First-principles data

- rhombohedral RhSrBaSi (R3m, no. 160): DFT-r2SCAN (remark: doubtful) mean Fermi velocity 2.703 10⁵ m/s
- rhombohedral BiIn<sub>2</sub>Se (R-3m, no. 166): DFT-r2SCAN mean Fermi velocity 9.463 10⁵ m/s
- Hf2FeIn (P4/mmm): WC (remark: doubtful) mean Fermi velocity 2.256 10⁵ m/s
- orthorhombic InBPSb (Pmmm, no. 47): mBEEF (remark: doubtful) mean Fermi velocity 9.604 10⁵ m/s
- tetragonal NiZnN (P4/mmm, no. 123): vdW-DF2 mean Fermi velocity 2.556 10⁵ m/s, shear modulus (Hill average) 29.34 GPa, Young's modulus (Hill average) 81.32 GPa, elastic constant C11 141.2 GPa, elastic constant C12 64.42 GPa, elastic constant C13 93.57 GPa
- cubic Mo<sub>3</sub>Cr (Fm-3m, no. 225), at 5 GPa: DFT-r2SCAN (remark: doubtful) mean Fermi velocity 3.754 10⁵ m/s
- tetragonal InTi<sub>3</sub> (P4/mmm, no. 123): DFT-HSE06 (remark: doubtful) mean Fermi velocity 3.919 10⁵ m/s
- hexagonal manganese telluride (MnTe) (P6<sub>3</sub>/mmc, no. 194): DFT-PBEsol mean Fermi velocity 3.037 10⁵ m/s, largest spin moment on one atom 3.573 μB [experimental value: ordered moment = 4.62 μB (for Mn, at 2 K, by neutron diffraction, on a single crystal)]